ScHfRhCo [F-43m] / r2SCAN+SOC / calculated band gap: 0.00 eV
Sc3HfPd4 [R-3m] / HSE06 / calculated band gap: 0.00 eV
(11-20) IrB3 surface [P63/mmc], d_slab = 7.3 Å / HSE06 / calculated band gap: 0.00 eV
(110) NiTaO4 surface [I41md], d_slab = 7.0 Å / N12-SX / calculated band gap: 2.17 eV
AuCuIn4 [P4/mmm], (101) surface, 11.1 Å film / EV93 / calculated band gap: 0.00 eV
VIrCuGa [F-43m] / HSE06 (remark: doubtful) / calculated band gap: 0.80 eV
Ti3WO8 [P2] / r2SCAN / calculated band gap: 0.00 eV
Cu5Al, (10-10) film, ~8 Å thick ({11-20} of the parent hexagonal lattice), outermost Cu replaced by Ag / SOGGA / calculated band gap: 0.00 eV
Ba2TiMnSe6 [P-3m1], (10-10) surface, 12.0 Å film / HSE06 (remark: not the ground state; doubtful) / calculated band gap: 0.22 eV
FeCo3N [R-3m] / r2SCAN / calculated band gap: 0.00 eV
Fe9Al7In5 [P1] / HSE03 / calculated band gap: 0.00 eV
(110) Ti8Nb surface [I4/mmm], d_slab = 6.1 Å / vdW-DF3-opt1 / calculated band gap: 0.00 eV
NaAuO2 [Cmcm], (100) surface, 5.4 Å film / HISS / calculated band gap: 3.12 eV
SiGe [C2] / GLLB-SC / calculated band gap: 0.81 eV [measured: Si0.5Ge0.5 (alloy, amorphous): optical gap 1.45 eV (film, hydrogenated a-Si,Ge:H, about 50 at.% Ge, glow discharge, Tauc plot)]
DyTiGe, (001) film, thickness of about 8 Å, with substitution of the outermost Dy by Lu / PBEsol+SOC / calculated band gap: 0.00 eV
(001) Sr2La2O5 surface [Cmce], d_slab = 13.6 Å / HSE06 / calculated band gap: 3.70 eV
Ti2Se3 [P21/m] / HSE06 / calculated band gap: 0.00 eV
(110) MoPt2SiGe2 surface [Pmc21], d_slab = 9.9 Å / PBEsol / calculated band gap: 0.00 eV
(10-10) Ti2Al surface [P63/mmc], d_slab = 15.6 Å / LDA / calculated band gap: 0.00 eV
(010) IrSb2 surface [P21/c], d_slab = 6.6 Å / r2SCAN / calculated band gap: 0.27 eV [measured: bulk IrSb2 (P21/c): band gap 0.98 eV (polycrystal, from high-temperature transport measurements)]
(10-11) hcp tin surface, d_slab = 10.2 Å / HSE03+SOC / calculated band gap: 0.00 eV [measured: bulk Sn (α (gray tin), Fd-3m): band gap 0.0 eV (zero-gap)]
AgAlO2 (silver aluminum oxide), (100) film, around 11 Å in thickness / HSE06 / calculated band gap: 1.79 eV
InAl2NP2 [Imm2] / HSE06 / calculated band gap: 1.72 eV
(0001) Mg3Au2Ag2 surface [R-3m], d_slab = 6.7 Å / HSE06 / calculated band gap: 0.00 eV
Au5Al, (10-10) film, ~13 Å thick ({11-20} of the parent hexagonal lattice), outermost Au replaced by Hg / PBEsol / calculated band gap: 0.00 eV
Zr4TiSn3O16 [Pmm2] / HSE06 / calculated band gap: 3.62 eV
SrMg2PtGa, (100) film, around 9 Å in thickness / PBEsol / calculated band gap: 0.00 eV
Mg2HgZnSe3S [Cm] / HSEsol / calculated band gap: 2.20 eV
(010) La2AgSi2 surface [C2/m], d_slab = 8.9 Å / r2SCAN / calculated band gap: 0.00 eV
FeIn2S4 [I-42m], (101) surface, 9.9 Å film / HSE06 (remark: doubtful) / calculated band gap: 1.57 eV [measured: bulk FeIn2S4 (alloy, Fd-3m): band gap 1.46 eV (20 K, optical transmission)]
(100) Fe3C-type Pt3Si surface, d_slab = 5.5 Å / PBEsol / calculated band gap: 0.00 eV
Sc2RuSn, (110) film, ~9 Å thick, indexed on the ordered crystal's axes, outermost Ru replaced by Rh / HSE06 / calculated band gap: 0.00 eV